Calculated properties

[r2SCAN] PmIr2P2 (P4/nmm) (remark: 4f moments left out): magnetic moment = 0.00 μB/atom
[PBE] cubic manganese chromite (MnCr2O4) (Fd-3m): density = 4.92 g/cm^3, E_compound − E_competing phases = -21 meV per atom, cohesive energy = 5.36 eV per atom; vs observed: density 4.97 g/cm³ (cubic, 293 K)
[HSEsol] Li3CdGaS4 (I-4): magnetic moment = 0.00 μB/atom
[r2SCAN+U] cubic Fr2CdNiF6 (Fm-3m): modulus of rigidity = 34 GPa, modulus of elasticity = 89 GPa
[r2SCAN] hexagonal YMn3B2 (P6/mmm): volume per atom = 12.3 Å³ per atom
[r2SCAN+U] trigonal MnNbSbO6 (P312): density = 5.53 g/cm^3
[r2SCAN+U] ZnCo3Fe8O16 (P1): theoretical min. direct gap = 1.46 eV
[r2SCAN] Fe4NiPd2Au (P4/mmm): density = 10.70 g/cm^3, E_compound − E_competing phases = 55 meV per atom, cohesive energy = 4.43 eV per atom, total density of states (TDOS) at E_F = 0.56 per eV per atom
[r2SCAN+U+rVV10] tetragonal ZnMnI4 (P-42c) (remark: the magnetic order is undecided): site magnetic moment (max.) = 4.52 Bohr magnetons, magnetisation μ_0M = 0.00 T, energetic preference for ferromagnetism over the lowest-lying alternative ordering = -0.5 meV per magnetic atom
[r2SCAN+D4] CuF2 (P42/n): density = 5.07 g/cm^3, E_compound − E_competing phases = 19 meV per atom; vs observed: CuF2 (P21/c): density 4.85 g/cm³
[r2SCAN+U] rhombohedral NiVF6 (R-3): density = 3.87 g/cm^3, E_compound − E_competing phases = -20 meV per atom
[r2SCAN+rVV10] trigonal Ta2NbB3S2 (P3m1): ΔE_f = -0.97 eV per atom
[r2SCAN+U] orthorhombic LiMn2F6 (Cmmm): density = 3.68 g/cm^3, E_compound − E_competing phases = 20 meV per atom, total density of states (TDOS) at E_F = 0.13 per eV per atom
[r2SCAN+rVV10] CsCuBr3 (I4/mcm): volume per atom = 29.5 Å³ per atom; vs observed: CsCuBr3 (C2221): volume 30.98 Å³/atom (diffraction)
[PBE] cubic iron(II,III) sulfide (Fe3S4) (Fd-3m): magnetic moment = 0.29 μB/atom; vs observed: net moment 0.534 μB/atom (at 5 K, from the saturation magnetisation, on a powder of microcrystals)
[r2SCAN+U] tetragonal KCr2OF5 (P4/mmm): site magnetic moment (max.) = 2.30 Bohr magnetons, magnetisation μ_0M = 0.00 T, energetic preference for ferromagnetism over the lowest-lying alternative ordering = -98 meV per magnetic atom
[r2SCAN+U] Sr7Mn2O11 (I4/mmm): theoretical min. direct gap = 1.23 eV
[r2SCAN+rVV10] tetragonal Mn2NiBe (P4mm) (remark: the magnetic order is undecided): magnetic moment = 0.23 μB/atom
[r2SCAN+D4] orthorhombic GeH3Br (Cmc2_1): magnetic moment = 0.00 μB/atom
[PBE] tetragonal rubidium permanganate (RbMnO4) (I4_1/a): ΔE_f = -1.56 eV per atom
[r2SCAN] Cs2RhH5 (Fmm2): magnetic moment = 0.00 μB/atom
[HSE06] triclinic NaMnSbO3 (P-1): bandgap calculated with the HSE06 hybrid functional = 3.50 eV
[r2SCAN] β1-PdZn: incompressibility = 162 GPa
[r2SCAN] CaPb (P4/mmm): ΔE_f = -0.66 eV per atom; vs observed: formation enthalpy -28.6 kcal/mol (298 K)
[r2SCAN+D4] monoclinic C3H3PN2 (Cm): density = 1.34 g/cm^3, E_compound − E_competing phases = 506 meV per atom
[r2SCAN] orthorhombic K2TiSe3 (Cmc2_1): density = 3.33 g/cm^3, cohesive energy = 3.78 eV per atom
[r2SCAN+U] trigonal nickel niobate (NiNb2O6) (P-31m): theoretical min. direct gap = 3.18 eV; vs observed: NiNb2O6 (columbite-type orthorhombic, Pbcn): band gap 2.2 eV
[PBE] MoNi3 (Pmmn): ΔE_f = -0.10 eV per atom
[HSE06] trigonal Li2GeC3Br4 (P-3m1): theoretical electronic band gap = 0.00 eV
[r2SCAN] tetragonal LiNi2Si2 (P4/nmm): magnetic moment = 0.00 μB/atom
[HSE06] Cs2LaTe2Cl (P-3m1): theoretical min. direct gap = 2.99 eV
[r2SCAN] chalcopyrite CuBS2: modulus of rigidity = 69 GPa, modulus of elasticity = 175 GPa